Bulk modulus, by material and method

### rock-salt PuSb
| source | value | notes |
|---|---|---|
| LDA | 69.12 GPa | calculated |
| MACE-MPA-0 (machine-learned potential) | 47.69 GPa | calculated |
| PBEsol | 65.41 GPa | calculated |
| r2SCAN+rVV10 | 56 GPa | calculated |
| measured | 68 GPa | - |

### post-perovskite NaZnF3 (Cmcm)
| source | value | notes |
|---|---|---|
| MACE-MPA-0 (machine-learned potential) | 56.89 GPa | calculated |
| r2SCAN | 73.4 GPa | calculated |
| measured | 69.88 GPa | synchrotron X-ray diffraction in a diamond anvil cell |

### wurtzite BeO (P63mc)
| source | value | notes |
|---|---|---|
| r2SCANh | 230 GPa | calculated |
| PBE0 | 228 GPa | calculated |
| HSE06 | 228 GPa | calculated |
| PBEsol | 217.2 GPa | calculated |
| PBE | 209 GPa | calculated |
| measured | 220.1 GPa | adiabatic |
| measured | 212 GPa | bromellite, wurtzite, assuming K' = 4 |

### HP-clinoenstatite MgSiO3
| source | value | notes |
|---|---|---|
| r2SCAN+U | 121 GPa | calculated |
| r2SCAN | 121 GPa | calculated |
| measured | 104 GPa | clinoenstatite HP-C2/c, high-pressure phase |
| measured | 106.4 GPa | high-pressure clinoenstatite, 300 K, isothermal, uncertainty 17 GPa |

### rock-salt PuBi
| source | value | notes |
|---|---|---|
| LDA | 61.7 GPa | calculated |
| MACE-MPA-0 (machine-learned potential) | 43.88 GPa | calculated |
| PBEsol | 58.38 GPa | calculated |
| r2SCAN+rVV10 | 51.8 GPa | calculated |
| measured | 61 GPa | NaCl type |

### pyrochlore Y2Ti2O7 (Fd-3m)
| source | value | notes |
|---|---|---|
| r2SCAN | 204 GPa | calculated |
| r2SCAN+rVV10 | 207 GPa | calculated |
| LDA | 214 GPa | calculated |
| PBE | 185 GPa | calculated |
| HSE06 | 207 GPa | calculated |
| measured | 204 GPa | high-pressure X-ray diffraction |
| measured | 170.7 GPa | single crystal, resonant ultrasound spectroscopy |

### zinc-blende AlP
| source | value | notes |
|---|---|---|
| r2SCAN0 | 94.8 GPa | calculated |
| PBEsol | 86.88 GPa | calculated |
| LDA | 89.61 GPa | calculated |
| WC | 84.15 GPa | calculated |
| PBE | 82.66 GPa | calculated |
| measured | 95 GPa | - |

### alpha-Ge
| source | value | notes |
|---|---|---|
| revPBE | 55.5 GPa | calculated |
| SevenNet-0 (machine-learned potential) | 43.18 GPa | calculated |
| PBE0 | 74.3 GPa | calculated |
| r2SCAN | 71.5 GPa | calculated |
| LDA | 72.54 GPa | calculated |
| measured | 75.8 GPa | - |
| measured | 75 GPa | diamond, 300 K |
| measured | 76.8 GPa | - |

### Be4B (P4/nmm)
| source | value | notes |
|---|---|---|
| PBEsol | 141 GPa | calculated |
| LDA | 148 GPa | calculated |
| r2SCAN | 141 GPa | calculated |
| PBE | 139 GPa | calculated |
| HSE06 | 142 GPa | calculated |
| measured | 132 GPa | ceramic, contains BeO and BeB2 impurities and some porosity |
| measured | 123 GPa | 298 K, adiabatic |

### SmVO4 (I41/a)
| source | value | notes |
|---|---|---|
| r2SCAN | 152 GPa | calculated |
| HSE06 | 149 GPa | calculated |
| measured | 133 GPa | powder, high-pressure XRD in methanol-ethanol-water |

### YbMn2Sb2 (P-3m1)
| source | value | notes |
|---|---|---|
| r2SCAN+rVV10 | 51.1 GPa | calculated |
| r2SCAN | 49 GPa | calculated |
| measured | 42.17 GPa | single crystal, single-crystal XRD in a diamond anvil cell |

### CdI2-type VI2
| source | value | notes |
|---|---|---|
| r2SCAN+U+rVV10 | 20.5 GPa | calculated |
| r2SCAN+rVV10 | 21 GPa | calculated |
| measured | 27.4 GPa | - |